Compound	Symmetry	Functional	V/N [Å³/atom]	experimental value
calcium magnesium orthosilicate olivine	-	DFT-r2SCAN	12	volume 12.24 Å³/atom (diffraction)
NdIrGe3H	Cm	DFT-r2SCAN	17	-